DFT results

| Compound | Space group | System | Functional | Remark | Result | lab value |
|---|---|---|---|---|---|---|
| C | - | sheet, -1% biaxial strain in its plane | r²SCAN | - | theoretical band gap 0.0 eV | - |
| L11 NiCu | - | - | EAM (force field) | - | volume 11 Å³/atom | - |
| orthorhombic Hf1 Si4 Ta1 Ti2 | Pmm2, No. 25 | - | r²SCAN | - | density of states within about 0.2 eV of the Fermi level 0.527 states/eV per atom | - |
| tetragonal Al2 Bi1 La1 O6 | I-42m, No. 121 | - | CHGNet 0.3.0 (machine-learned potential) | without LO-TO splitting | highest zone-center phonon frequency 702 cm-1 | - |
| Ge2SiC | Pmm2 | - | WC | - | theoretical band gap 0.0 eV | - |
| orthorhombic LaScO3 | Pnma | +1.5% uniaxial strain along [100] | r²SCAN | - | volume 13 Å³/atom | unstrained LaScO3 (Pnma): volume 13.31 Å³/atom (diffraction) |
| tetragonal Hf2 O6 Pb1 Sr1 | P4/mmm, No. 123 | - | GGA-PBE | doubtful | hole mass (harmonic mean over directions) 1.487 m_e | - |
| NiAs-type MnTe | - | -3% biaxial strain in the (0001) plane, other dimensions held | GGA-PBEsol | - | mean Fermi velocity 3.390 10⁵ m/s; largest spin moment on one atom 3.765 μB | unstrained MnTe (NiAs type, P63/mmc): ordered moment 5 μB (for Mn) |
| tetragonal K1 La1 O4 Zr1 | P4/nmm, No. 129 | on the lattice of KLaTiO4 | GGA-PBEsol | - | lowest optical phonon at the zone centre (negative if imaginary) 58.57 cm⁻¹ | - |
| CuAg | Pm-3m | - | PBEsol+SOC | - | theoretical band gap 0.0 eV | - |
| trigonal As6 Ga1 In5 | P31m, No. 157 | - | PET-OMAD-S (machine-learned potential) | - | formation energy -0.2 eV/atom | - |
| monoclinic H12 N6 O4 Pd1 | C2/m, No. 12 | +1.2% biaxial strain in the (001) plane | rev-vdW-DF2 | - | volume 9 Å³/atom | - |
| HfW2CrN2 | P4mm | - | LDA | - | formation energy -0.9 eV/atom | - |
| hexagonal Pt1 S2 | P63mc, No. 186 | - | LDA | - | bulk modulus 64 GPa | - |
| monoclinic Fe1 Ru1 Se2 Te2 | P2/m, No. 10 | +1% biaxial strain in the (100) plane | r²SCAN | doubtful | lowest optical phonon at the zone centre (negative if imaginary) 113.7 cm⁻¹ | - |
| rhombohedral Bi | R-3m | - | r²SCAN | doubtful: it includes the strain energy of another functional's geometry | energy relative to the C2/m structure -89.31 meV/atom | - |
| NiCl2 | - | sheet | GGA-PBEsol | - | ionization energy 6.3 eV | - |
| hexagonal Au1 In1 Ni1 | P63/mmc, No. 194 | - | GGA-PBEsol | - | density of states within about 0.2 eV of the Fermi level 0.529 states/eV per atom | - |
| orthorhombic C1 N1 Nb1 W1 | Pmm2, No. 25 | -4.5% biaxial strain in the (010) plane | GGA-PBEsol | - | longest distance from N to its first shell of neighbours 2.164 Å; strain normal to the (010) plane 3.389 % | - |
| SiGe | P-3m1 | - | PET-MAD-S 1.6 (machine-learned potential) | - | bulk modulus 77 GPa | - |
| monoclinic S10 Ta3 V1 | Pm, No. 6 | - | revPBE | - | density of states within about 0.4 eV of the Fermi level 0.420 states/eV per atom | - |
| hexagonal Ba1 Te3 Ti1 | P63/mmc, No. 194 | +2% biaxial strain in the (0001) plane | GGA-PBEsol | - | density of states within about 0.2 eV of the Fermi level 0.443 states/eV per atom | - |
| cubic Al1 Cu1 | Pm-3m, No. 221 | on the lattice of NiAl | AM05 | without LO-TO splitting | highest zone-center phonon frequency 313 cm-1 | - |
| orthorhombic Ga2 Li2 Se1 Te3 | Fmm2, No. 42 | at 4.5 GPa | GGA-PBE | doubtful: the gap is so narrow that the bands may be crossed or inverted | theoretical smallest direct gap 0.207 eV | - |
| alpha-V2O5 | Pmmn | -1.2% biaxial strain in the (001) plane | r²SCAN | - | mean electron effective mass 3.01 m_e | - |
| trigonal Ga4 Se3 Te1 | P3m1, No. 156 | +1% biaxial strain in the (0001) plane | r2SCAN+rVV10 | - | mean electron effective mass 0.10 m_e | - |
| Ce2SbBi | R-3m | - | GGA-PBEsol | - | theoretical band gap 0.0 eV | - |
| TiMoN2 | P-3m1 | +2% uniaxial strain along [1-100] | GGA-PBE | - | mean transverse strain -0.436 % | - |
| trigonal C1 Hf1 N2 W2 | P3m1, No. 156 | at 3 GPa | GGA-PBEsol | - | density of states within about 0.2 eV of the Fermi level 0.428 states/eV per atom | - |
| 15R-ZnS | R3m | +1% uniaxial strain along [1-100] | GGA-PBE | - | theoretical smallest direct gap 1.999 eV | unstrained ZnS (zincblende, F-43m): band gap 3.54 eV (300 K, direct) |
| BAs | P63/mmc | +1% biaxial strain in the (0001) plane | rev-vdW-DF2 | - | volume 19 Å³/atom | unstrained BAs (F-43m): volume 13.63 Å³/atom (diffraction) |
| rhombohedral As1 F6 Rb1 | R-3, No. 148 | - | GW (G0W0 from PBE) | - | theoretical smallest direct gap 9.804 eV | - |